[GGA-PBEsol] Al2YLaO6 (I-42m), at 8 GPa: volumetric change = -3.537 %
[CHGNet 0.3.0 (machine-learned potential)] CuO (P4_2/mmc), -1.2% uniaxial deformation along [001]: elastic strain energy = 0.931 meV per atom, uniaxial stress (+ tensile, − compressive) = -2.112 GPa
[rev-vdW-DF2] PtSnTe4 (P2/m), uniaxial [010] strain of +2%, laterally clamped: DOS near EF (about ±0.2 eV) = 0.365 states/eV per atom
[PBE+U] Ni4GdC (P6/mmm): atomic volume = 12.4 Å3/atom
[GGA-PBE] ordered Sc0.5Al0.5N (R-3m), under biaxial strain of +2.4% in the (10-10) plane: ε⊥ (normal to the (10-10) plane) = -1.168 %
[GGA-PBE] ordered LiTa0.5Nb0.5O3 (R3), -1.6% uniaxial deformation along [0001] (remark: doubtful): electron band mass = 1.44 m0
[GGA-PBE] CuAgCl2 (P4/mmm): a-axis lattice constant = 3.824 Å, lattice parameter c = 5.397 Å, mass density = 5.099 g/cc, mean nearest-neighbour (NN) spacing = 2.698 Å
[PBE+D3(BJ)] WNbS2Se2 (P3m1), under biaxial strain of -2.4% in the (0001) plane: ε⊥ (normal to the (0001) plane) = 0.712 %
[DFT-LDA] CuAgS (Cmcm), at 15 GPa: calculated bandgap energy = 0.00 eV; vs experimental value: CuAgS (room-temperature orthorhombic (beta), Cmc21) at ambient pressure: band gap 0.9 eV (optical diffuse reflectance)
[GGA-PBE] KLaTi2O6 (Amm2), +1% uniaxial strain along [001]: atomic volume = 12.4 Å3/atom
[GGA-PBEsol] ordered In0.75Al0.25N (R-3m): modulus of rigidity (Hill average) = 110.7 GPa, aggregate Young's modulus Y (VRH) = 279.2 GPa, elastic tensor component C11 = 348.5 GPa, elastic tensor component C12 = 134.7 GPa, elastic tensor component C13 = 97.03 GPa
[vdW-DF] ZrSeTe (P-6m2): formation energy per atom = -1.04 eV/atom
[HSE06@PBE] SnSi5C6 (P3m1), -1% uniaxial deformation along [0001]: calculated bandgap energy = 1.83 eV
[r²SCAN] InBN2 (C2/m) (remark: doubtful: the gap is so narrow that the bands may be inverted): electron band mass = 0.20 m0
[GGA-PBEsol] Bi-V: DOS near EF (about ±0.2 eV) = 0.643 states/eV per atom, average electron speed at the Fermi level = 13.74 10⁵ m/s
[r²SCAN] KCd4P3 (R-3m): formation energy per atom = -0.30 eV/atom